## ScAuTe2 [R-3m, rhombohedral], fixed ScInTe2 cell
r2SCAN results
stiffness matrix element C44: -182.3 GPa

## TiMnFe4 [F-43m, cubic], applied [001]–[110] shear of +3.38%
PBEsol+DMFT results
computed bandgap: 0.0 eV

## trigonal BaSi2 [P-3m1, trigonal], (11-20) biaxial strain, ε = -0.75%
PBEsol results
average volume per atom: 24 Å³/atom
measured: unstrained BaSi2 (P-3m1): volume 25.20 Å³/atom (diffraction)

## SrLiAs [P63/mmc, hexagonal]
PBEsol results
mh* (harmonic average over directions): 0.200 m_0

## Nb10Pb7 [P-31m, trigonal], (0001) biaxial strain, ε = -1.6%
HSE06 results
average volume per atom: 21 Å³/atom

## CaMnRuSi2 [I-4m2, tetragonal], moments aligned ↑↑↓
PBEsol results
net spin moment: 0.2 Bohr magnetons per atom

## MoIrNi [P21/m, monoclinic], (001) biaxial strain, ε = -0.5%
PBEsol results
average volume per atom: 13 Å³/atom

## Hf4FeGa [P4/mcc]
PBEsol results
average DOS within approximately ±0.4 eV of the Fermi level: 1.151 states/eV per atom

## TaCuTe5 [Cmcm, orthorhombic]
rVV10 results
minimum optical phonon frequency ω_min at the Γ point (imaginary modes negative): 24.82 1/cm

## NbPt2SSe5 [P3m1, trigonal]
LDA results
average DOS within approximately ±0.2 eV of the Fermi level: 0.310 states/eV per atom

## CaMg2Ir [Cmcm, orthorhombic], (001) biaxial strain, ε = -1%
SCAN+rVV10 results
average DOS within approximately ±0.2 eV of the Fermi level: 0.391 states/eV per atom

## C6H17BiN2O5 [P-1, triclinic]
HSE06+D3 results
calculated density: 2.467 g/cm3
average nearest-neighbor distance ⟨dNN⟩: 1.137 Å
cell parameter a: 7.049 Å
b lattice parameter: 9.086 Å
c: 9.321 Å
average Bi-site bond length (4 nearest neighbors): 1.987 Å

## ScZrP2 [P4/mmm, tetragonal]
r2SCAN results
average volume per atom: 19 Å³/atom

## CoCu3Al8 [C222]
MACE-MPA-0 (machine-learned potential) results
enthalpy of formation: -0.2 eV per atom

## rock-salt PbTe [Fm-3m], +1.2% shear strain between [110] and [001]
HSE06 results
computed smallest direct gap: 1.176 eV
strain energy Es: 0.242 meV/atom
shearing stress (τ): 0.188 GPa
measured: unstrained PbTe (rocksalt, Fm-3m): smallest direct gap 0.32 eV (300 K)

## Fe4TiSi3 [P4/mmm], +2% biaxial strain in the (001) plane, other dimensions held
LDA results
average DOS within approximately ±0.2 eV of the Fermi level: 0.301 states/eV per atom

## Pd8Ag [I4/mmm], +2.4% biaxial strain in the (001) plane
r2SCAN results
cell parameter a: 8.537 Å
c: 3.795 Å
calculated density: 11.52 g/cm3
average nearest-neighbor distance ⟨dNN⟩: 2.757 Å
shortest bond length from Pd to its first coordination sphere: 2.748 Å
longest Pd–neighbour distance in the first coordination sphere: 2.863 Å

## CaTiBr5 [C2/c, monoclinic]
r2SCAN+D3(BJ) results
remark: doubtful
mh* (harmonic average over directions): 4.583 m_0

## Sr2AuGa [Amm2, orthorhombic]
PBEsol results
transverse elastic wave velocity in the polycrystal: 1.381 km/s
elastic Debye temperature θD: 149.6 K

## BeZnSeTe [R3m, rhombohedral]
PBEsol results
electron band mass: 0.14 m_0

## Ca4TeSF4 [Cmmm], +1.2% uniaxial strain along [010]
HSE06 results
computed bandgap: 3.3 eV

## HoCoC [P42/mmc], at 2.5 GPa
PBEsol results
average DOS within approximately ±0.2 eV of the Fermi level: 3.185 states/eV per atom
near-EF spin polarization: -85.86 %
maximum local spin moment: 3.688 Bohr magnetons

## CO2 [Pa-3, cubic], under uniaxial strain of +1.5% in the [110] direction
rev-vdW-DF2 results
average volume per atom: 14 Å³/atom
measured: unstrained CO2 (Pa-3): volume 14.82 Å³/atom (150 K, diffraction)

## Zn3Pt2Ga4 [C2/m, monoclinic]
r2SCAN results
average volume per atom: 16 Å³/atom